Task: estimate the PBEsol result for hcp Fe [P63/mmc].
Answer: density of states within about 0.2 eV of the Fermi level 1.175 states/eV per atom, mean Fermi velocity 3.710 10⁵ m/s, shear modulus (Hill average) 206.1 GPa and Young's modulus (Hill average) 510.4 GPa
In the lab, Fe (α, Im-3m) shows a shear modulus of 82 GPa (293 K) and a Young's modulus of 210 GPa (293 K).

Task: estimate the r²SCAN result for W3GaN (tungsten gallium nitride) [Pm-3m, #221].
Answer: density of states within about 0.2 eV of the Fermi level 0.474 states/eV per atom

Task: estimate the PW91 result for the Nb-Ru-Ir compound NbRu2Ir [Fm-3m, #225] (fixed NbRu2Al cell).
Answer: density of states within about 0.2 eV of the Fermi level 1.971 states/eV per atom and mean Fermi velocity 2.404 10⁵ m/s

Q: What does PBEsol give for LiOsO3 (lithium osmate) [R-3c, #167]?
A: The density of states within about 0.2 eV of the Fermi level is 0.535 states/eV per atom, the shear modulus (Hill average) is 89.46 GPa, the Young's modulus (Hill average) is 231.6 GPa, the elastic constant C11 is 337.4 GPa, the elastic constant C12 is 123.1 GPa and the elastic constant C13 is 140.6 GPa.

Q: What does PBEsol give for alpha-molybdenum disilicide (uniaxial strain ∥ [110]: +0.8%)?
A: The density of states within about 0.2 eV of the Fermi level is 0.083 states/eV per atom, the energy relative to the unstrained cell is 1.198 meV/atom and the uniaxial stress, positive in tension is 3.528 GPa.

Task: estimate the PBEsol result for Rb (rubidium) [Im-3m, #229].
Answer: density of states within about 0.2 eV of the Fermi level 0.892 states/eV per atom and mean Fermi velocity 7.309 10⁵ m/s

Task: estimate the PBE+D3 result for LiAu (lithium auride) [R-3m, #166].
Answer: density of states within about 0.2 eV of the Fermi level 0.301 states/eV per atom and mean Fermi velocity 9.847 10⁵ m/s

Q: What does PBE give for CoPb2TeO6 [Fm-3m, #225] (remark: not the ground state)?
A: The density of states within about 0.2 eV of the Fermi level is 0.643 states/eV per atom, the spin polarisation near the Fermi level is -99.49 % and the largest spin moment on one atom is 2.487 μB.
Experiment gives CoPb2TeO6 (monoclinic ordered double perovskite, P21/c) an ordered moment of 2.43 μB (for Co, 5 K, neutron powder diffraction).

Task: estimate the PBEsol result for the Al-Nb-Ru compound Al4NbRu5 [P4/m, #83] ([110]–[001] shear strain: +3%).
Answer: density of states within about 0.2 eV of the Fermi level 0.570 states/eV per atom, energy relative to the unstrained cell 4.774 meV/atom and shear stress 3.718 GPa

Task: estimate the SCAN result for PtNiSi4 (platinum nickel silicide) [R-3m, #166].
Answer: density of states within about 0.2 eV of the Fermi level 0.306 states/eV per atom

Q: What does PBE give for Cu2AsCl [P3m1, #156] (+2% equibiaxial strain in (0001))?
A: The density of states within about 0.2 eV of the Fermi level is 0.420 states/eV per atom and the mean Fermi velocity is 4.508 10⁵ m/s.

Q: What does LDA give for Hf2Ti2VN5 [R3m]?
A: The density of states within about 0.2 eV of the Fermi level is 0.427 states/eV per atom.